Calculated properties

[DFT-PBEsol] LaBiIn2O6 in P-3m1, no. 164: cell parameter a = 3.771 Å, unit cell dimension c = 12.43 Å, D_calc = 7.309 g/cm^3, average nearest-neighbor distance ⟨dNN⟩ = 2.167 Å, minimum first-shell coordination distance d_min of In = 2.083 Å, longest In bond length in the first coordination shell = 2.177 Å
[GFN1-xTB (tight binding)] GeSi7 in P-43m, -1.2% biaxial strain in the (001) plane (remark: without LO-TO splitting): highest Γ-point phonon frequency = 451 1/cm
[DFT-PBE] K6Si2O7 in P21/c, no. 14, +3% biaxial strain in the (100) plane: me* = 0.47 m_0
[PET-OMat-S (machine-learned potential)] galena (PbS), +2.4% uniaxial strain along [001], other dimensions held (remark: without LO-TO splitting): highest Γ-point phonon frequency = 35 1/cm; vs lab value: unstrained PbS (Fm-3m): highest zone-centre phonon = 65 cm⁻¹ (at 300 K)
[DFT-PBEsol] CrFeBr6, 2D sheet (remark: not the ground state; doubtful): calculated band gap = 0.17 eV
[DFT (LDA)] Mg2SSe in R3m, no. 160: lowest optical-branch frequency at the BZ center (negative for an imaginary mode) = 63.95 1/cm
[DFT-PBE] WReS2Te2, 2D sheet (remark: doubtful): E_vac − EF = 3.58 eV
[DFT-HSE06] Sc2GaAlN4 in Cm, -4.5% biaxial strain in the (001) plane: calculated direct band gap = 2.882 eV
[DFT-PBE] PtNiAl3 in P3m1, no. 156 (remark: without LO-TO splitting): highest Γ-point phonon frequency = 372 1/cm
[RPBE] Sn3Ge in P3m1, no. 156: V/N = 34.3 Å^3/atom
[CHGNet 0.3.0 (machine-learned potential)] Ni3Fe in I4/mmm, no. 139, -2.4% biaxial strain in the (001) plane: E_strain = 4.918 meV per atom, average in-plane stress (tensile positive) = -3.132 GPa
[SCAN] LiZnP in F-43m, +2.25% uniaxial strain along [110], other dimensions held: hole effective mass (harmonic mean over directions) = 0.243 m_0, E_strain = 3.426 meV per atom, uniaxial stress (tension positive) = 3.117 GPa
[WC] Na5LiS6 in Amm2, +0.8% biaxial strain in the (010) plane: hole effective mass (harmonic mean over directions) = 0.958 m_0, E_strain = 0.551 meV per atom, average in-plane stress (tensile positive) = 0.508 GPa
[DFT-PBE] NbWCN in Pmm2, no. 25, +6.75% shear strain between [010] and [001]: DOS near EF (about ±0.2 eV) = 0.109 states/eV per atom, E_strain = 31.87 meV per atom, τ_shear = 13.94 GPa
[PBE+D3(BJ)] P in Cmce: cell parameter a = 3.327 Å, b lattice parameter = 10.18 Å, unit cell dimension c = 4.164 Å, D_calc = 2.917 g/cm^3, average nearest-neighbor distance ⟨dNN⟩ = 2.231 Å, minimum first-shell coordination distance d_min of P = 2.231 Å; vs lab value: a = 3.314, b = 10.48, c = 4.375 Å (A17 orthorhombic, 300 K, high-pressure powder XRD, on the paper's own axes), density = 2.7 g/cm³ (black, orthorhombic)
[DFT-PBE] MnPdPtNi in Pmmm, no. 47: V/N = 13.9 Å^3/atom